Longitudinal speed of sound: theory against experiment

rutile GeO2. Calculations give 8.133 km/s with PBEsol, 7.84 km/s with PBE and 8.38 km/s with LDA. Experiment gives 8.56 km/s (rutile, 298 K).

bixbyite Sc2O3. Calculations give 8.8 km/s with r2SCAN. Experiment gives 8.803 km/s (polycrystal, 99.8% dense, ultrasonic pulse-echo) and 8.8 km/s (at room temperature, by ultrasonic pulse-echo, on a polycrystal).

alpha-Al2O3. Calculations give 10.9 km/s with r2SCAN, 10.8 km/s with LDA and 10.6 km/s with PBEsol. In the lab it is 10.85 km/s (α-corundum structure, polycrystal, bulk density 3.972 g/cm3), 10.8 km/s (α-corundum structure, polycrystal, bulk density 3.987 g/cm3), 10.7 km/s (ceramic, elastic shock wave velocity, density 3.92 g/cm3) and 10.845 km/s (polycrystal, Lucalox).

spinel ZnFe2O4. Calculations give 7.32 km/s with r2SCAN+U. In the lab it is 7.276 km/s (Hill average of ultrasonic elastic constants of Li et al.).